r²SCAN+D3(BJ) gives the gold indium oxide AuInO2 (space group P4/mmm) a density of electronic states g(E) within roughly 0.2 eV on either side of the Fermi level of 0.355 states/eV per atom and a mean Fermi velocity ⟨vF⟩ of 2.621 10⁵ m/s.

PET-MAD-S 1.6 (machine-learned potential) predicts that YAl3B2N6 (space group P3m1) (remark: doubtful: it relaxed to a cell whose proportions differ from the given one's by over 8%) has a formation energy per atom of -0.58 eV/atom.

GGA-PBE predicts that zirconium diphosphide (ZrP2) (space group Pnma) (+3% strain applied along the [010] axis) has a maximum first-shell bond length around zirconium of 2.810 Å and a mean transverse strain ε_trans of -0.644 %.

When unstrained Si (diamond cubic, Fd-3m) is measured, the highest zone-centre phonon is 520 cm⁻¹ (single crystal, micro-Raman). r2SCAN meta-GGA predicts that silicon-XII (biaxial ε∥ = -1%, (0001) plane) (remark: without LO-TO splitting) has a highest phonon wavenumber at q = 0 (without LO–TO splitting) of 490 cm^-1.

GGA-PBE gives the indium scandium oxide InScO3 (space group Pm-3m) a frequency of the lowest Γ-point optical mode (negative values denote imaginary frequencies) of -298.5 cm^-1.

GGA-PBEsol predicts that NaInI2O6 (space group Pc) (biaxial ε∥ = +1.5%, (001) plane) has a directionally averaged hole effective mass (harmonic mean) of 1.395 m0, a strain energy of 1.664 meV atom⁻¹ and an average of the two in-plane principal stresses (tension taken as positive) of 0.953 GPa.

r2SCAN meta-GGA gives the hafnium vanadium oxide HfVO4 (space group P-4m2) (at the lattice parameters of HfSnO4) a maximum site-projected spin moment of 1.118 μB.

HSE06@PBE gives HfZrO4 (space group I41/a) a calculated minimum vertical band gap of 6.321 eV.

GGA-PBE predicts that Fe3Nb3Si5Ge (space group Immm) has a unit-cell edge length a of 5.104 Å, a lattice parameter b of 7.610 Å and a c-axis lattice parameter of 16.63 Å.

When unstrained LaCo2B2 (I4/mmm) is measured, a = 3.616 Å (298 K). r2SCAN meta-GGA predicts that the lanthanum cobalt boride LaCo2B2 (space group I4/mmm) (biaxial ε∥ = +0.8%, (001) plane) has a unit-cell edge length a of 3.612 Å, a c-axis lattice parameter of 10.19 Å, a crystallographic density Dx of 6.955 g/cm3, a mean nearest-neighbour (NN) spacing of 2.204 Å, a shortest La–neighbor distance in the first coordination shell of 3.082 Å and a maximum first-shell bond length around lanthanum of 3.612 Å.

GGA-PBEsol gives ordered W0.5Mo0.5O3 (space group Pmma) a formation energy per atom of -2.07 eV/atom.

SevenNet-0 (machine-learned potential) gives HfSi3C4 (space group P3m1) an atomic volume of 11.7 Å3/atom.

In the lab, unstrained Na3Sb (P63/mmc) shows a volume of 29.48 Å³/atom (diffraction). revPBE gives hexagonal sodium antimonide (biaxial ε∥ = +2.4%, (11-20) plane) an atomic volume of 32.4 Å3/atom.

Experiment gives InSe (P63/mmc) a band gap of 1.27 eV (300 K, optical absorption). HSE06 hybrid DFT gives β-InSe (space group P63/mmc) a calculated minimum vertical band gap of 0.977 eV.

SevenNet-l3i5+D3(BJ) (machine-learned potential) predicts that LiBiO2 (space group R-3m) has a frequency of the lowest Γ-point optical mode (negative values denote imaginary frequencies) of -94.60 cm^-1.

GGA-PBEsol predicts that ordered Mo0.5W0.5B4 (space group C2/m) (+2.4% strain applied along the [001] axis) has a density of electronic states g(E) within roughly 0.2 eV on either side of the Fermi level of 0.102 states/eV per atom, a strain energy of 9.226 meV atom⁻¹ and a uniaxial stress σ (positive in tension) of 14.49 GPa.

PBE+D3(BJ) predicts that MoVS2Se2 (space group P3m1) (biaxial ε∥ = -3%, (0001) plane) has a magnetic moment of 0.13 μB per atom.

MACE-MPA-0 (machine-learned potential) predicts that InGaNSb (space group R3m) has an atomic volume of 22.2 Å3/atom.

Experiment gives unstrained Sr2MoO4 (K2MgF4 type, I4/mmm) a = 3.92, c = 12.84 Å. GGA-PBEsol gives K2NiF4-type Sr2MoO4 (biaxial ε∥ = +1.6%, (100) plane) a c-axis lattice parameter of 13.01 Å, a crystallographic density Dx of 5.645 g/cm3, a mean nearest-neighbour (NN) spacing of 2.135 Å, a shortest O–neighbor distance in the first coordination shell of 1.924 Å, a maximum first-shell bond length around oxygen of 2.116 Å and an out-of-plane strain ε⊥ for the (100) orientation of -0.706 %.

GGA-PBEsol predicts that intermetallic Fe5Ni (space group P-6m2) (remark: not the ground state) has a density of electronic states g(E) within roughly 0.2 eV on either side of the Fermi level of 1.371 states/eV per atom, a spin polarisation in the vicinity of the Fermi level of 11.69 % and a maximum site-projected spin moment of 1.297 μB.

GGA-PBE gives an atomically thin sheet of hafnium zirconium selenide Hf2ZrSe6 (remark: doubtful: it includes the strain energy of another functional's geometry) a formation energy per atom of -1.34 eV/atom.

r2SCAN meta-GGA predicts that intermetallic Nb2Pt3Co3 (space group P-4m2) has a magnetic moment of 0.17 μB per atom.

r2SCAN meta-GGA gives intermetallic Mn3Fe3Sn2 (space group P-6m2) a magnetic moment of 2.10 μB per atom.

WC gives Mg5Cd3S8 (space group P-4) (+1% uniaxial strain along [100]) a strain energy of 0.205 meV atom⁻¹ and a uniaxial stress σ (positive in tension) of 0.280 GPa.